With DFT (PBE), we obtain for ST12 germanium a volume of 21.5 Å³/atom. When it is measured, the volume is 20.45 Å³/atom (diffraction).
Calculations on AlB$_{5}$N$_{6}$ (Cm) ((001)-plane biaxial strain: +1.6%) with GFN1-xTB (tight binding) yield a mean electron effective mass of 1.71 m_e.